Computed values

Hf3ZrN4 (Pm-3m) was studied in PET-OMat-S (machine-learned potential), where its Hill shear modulus equals 133.8 GPa, its isotropic Young's modulus in the Voigt–Reuss–Hill (VRH) scheme equals 340.9 GPa, its C<sub>11</sub> equals 513.3 GPa, its C<sub>12</sub> equals 120.9 GPa, its C<sub>44</sub> equals 103.1 GPa and its polycrystalline Poisson's ratio ν (Hill average) equals 0.274.

Within PBE+D3(BJ), 2H-SnS<sub>2</sub> (P-3m1) (biaxial ε<sub>∥</sub> = +2%, (0001) plane) is found to have a compression modulus of 32 GPa. When unstrained SnS2 (P-3m1) is measured, the bulk modulus is 27.9 GPa.

Within r2SCAN, W<sub>2</sub>IrCu (Pmm2) is found to have a lowest ω<sub>opt</sub>(Γ) (< 0 if imaginary) of 81.28 cm⁻¹.

Within PBEsol, zinc-blende SiGe (F-43m) is found to have an atomic volume of 21 A^3/atom.

Within r2SCAN, B2 CaCd is found to have a θ<sub>D</sub>^el of 235.0 K.

Within PBEsol, YScInN3 (P3m1) (remark: without LO-TO splitting) is found to have a highest phonon wavenumber at q = 0 (without LO–TO splitting) of 587 cm⁻¹.

Within PET-OMAD-S (machine-learned potential), diamond-cubic Ge (Fd-3m) (at 1.5 GPa) (remark: without LO-TO splitting) is found to have a highest phonon wavenumber at q = 0 (without LO–TO splitting) of 291 cm⁻¹. As measured, Ge (Fd-3m) has a highest zone-centre phonon of 300 cm⁻¹ (at room temperature, by Raman spectroscopy, on intrinsic Ge).

shandite-type Ni<sub>3</sub>Sn<sub>2</sub>S<sub>2</sub> (R-3m) (biaxial ε<sub>∥</sub> = -0.75%, (0001) plane) was studied in LDA, where its computed energy band gap equals 0.0 eV. When unstrained Ni3Sn2S2 (R-3m) is measured, the band gap is 0 eV (metallic, no gap).

CuAu-ordered In<sub>0.5</sub>Ga<sub>0.5</sub>P (P-4m2) (biaxial ε<sub>∥</sub> = +1%, (001) plane) was studied in MACE-MPA-0 (machine-learned potential), where its energy relative to the unstrained structure equals 1.499 meV per atom and its mean in-plane normal stress in the tension-positive convention equals 0.997 GPa.

W2CSi (P-6m2) was studied in PET-OMAD-S (machine-learned potential), where its lowest ω<sub>opt</sub>(Γ) (< 0 if imaginary) equals 149.2 cm⁻¹.

Within PBE, TiAl (P-6m2) is found to have a formation enthalpy of -0.3 eV atom⁻¹. In experiments on TiAl (L10 (γ), P4/mmm), the formation enthalpy is -75.3 kJ/mol (298 K).

Within r2SCAN, L11 PtCu (R-3m) (biaxial ε<sub>∥</sub> = +2%, (0001) plane) is found to have an atomic volume of 14 A^3/atom.

Within PET-MAD-S 1.6 (machine-learned potential), Si (at p = 1.5 GPa) is found to have an atomic volume of 20 A^3/atom. Experimentally, Si (Fd-3m) at ambient pressure has a volume of 20.02 Å³/atom (diffraction).

WC-type TaC (P-6m2) was studied in PBEsol (remark: doubtful), where its intrinsic resistivity at 300 K equals 71 uOhm cm. Experimentally, TaC (cubic (A1), Fm-3m) has a resistivity of 25 μΩ cm.

Within PBEsol, NiSi2 (Fm-3m) (+1.5% shear strain between [001] and [110]) is found to have a lowest ω<sub>opt</sub>(Γ) (< 0 if imaginary) of 303.9 cm⁻¹, a dimensionless electron–phonon coupling λ<sub>el</sub>-ph of 0.273 and an electron mean free path at 300 K of 13.28 nm.

Within r2SCAN, beta-Li3N (P63/mmc) is found to have an electron effective mass of 0.35 m₀.